Simulation summary

| Compound | Symmetry | Case | Functional | Result | measured |
|---|---|---|---|---|---|
| ordered Sn0.75Si0.25O2 | Cmmm, no. 65 | - | PBE | lowest optical phonon at the zone centre (negative if imaginary) 123.5 cm⁻¹ | - |
| cubic CaZrO3 | Pm-3m, no. 221 | at 1.5 GPa | PBEsol | lattice constant a 4.083 Å; density 4.373 g/cm³; mean distance to the nearest neighbour 2.211 Å; shortest distance from Ca to its first shell of neighbours 2.887 Å; longest distance from Ca to its first shell of neighbours 2.887 Å; change in volume -0.878 % | CaZrO3 (Pm-3m) at ambient pressure: a = 4.02 Å (diffraction); CaZrO3 (perovskite type, Pnma) at ambient pressure: density 4.621 g/cm³ (X-ray cell volume) |
| Na9Ga4 | Cmcm, no. 63 | -1.5% (001) biaxial strain | r²SCAN+D4 | theoretical band gap 0.0 eV | - |
| TaNbSe3 | P21/m, no. 11 | - | PET-OMAD-S (machine-learned potential) | shear modulus (Hill average) 43.29 GPa; Young's modulus (Hill average) 111.0 GPa | - |
| CuH4NiO4 | P-1, no. 2 | - | LDA | net magnetic moment 0.2 μB per atom | - |
| Heusler MnNi2Sb | Fm-3m, no. 225 | - | PBE | net magnetic moment 1.0 μB per atom | saturation moment per atom 0.8175 μB (low-temperature magnetization) |
| CdInAlO4 | Imma, no. 74 | +1.5% (001) biaxial strain | HSE06@PBE | theoretical band gap 2.8 eV | - |
| In2GaAs2Sb | Cm, no. 8 | -0.8% (100) biaxial strain | r²SCAN | volume 28 Å³ per atom | - |